- zinc-blende InP [F-43m], +3.6% shear strain between [110] and [001]: GFN1-xTB (tight binding) lowest optical phonon frequency at Γ (imaginary shown as negative) 329.0 1/cm
- NaAu (sodium auride) [Fd-3m]: PBE average DOS within approximately ±0.2 eV of the Fermi level 0.320 states/eV per atom
- intermetallic ThGa [Pnma]: r²SCAN calculated E_gap 0.00 eV
- sinoite (disilicon dinitride oxide): r²SCAN incompressibility 136 GPa
- Zn3SSe2 [Cmc21], -1.5% biaxial strain in the (100) plane: Stillinger-Weber (force field) E_strained − E_unstrained 3.942 meV atom⁻¹, mean in-plane stress (negative in compression) -1.934 GPa
- 10H-carborundum [P3m1], at 15 gigapascals: PET-MAD-S 1.6 (machine-learned potential) average volume per atom 9.7 Å^3/atom; vs expt.: SiC (P3m1) at ambient pressure: volume = 10.34 Å³/atom (diffraction)
- Ga4SeS3 [P3m1], under biaxial strain of +1.6% in the (0001) plane, other dimensions fixed: PBE+D3(BJ) effective mass of electrons 0.17 m_0
- isoferroplatinum (FePt3), cell parameters taken from VPt3: AM05 average DOS within approximately ±0.2 eV of the Fermi level 1.095 states/eV per atom, average Fermi velocity 3.169 10⁵ m/s, DOS spin polarization near EF -37.85 %, maximum spin magnetic moment on a single atom 3.270 Bohr magnetons; vs expt.: unstrained FePt3 (Pm-3m): ordered moment = 3.3 μB (for Fe, neutron diffraction)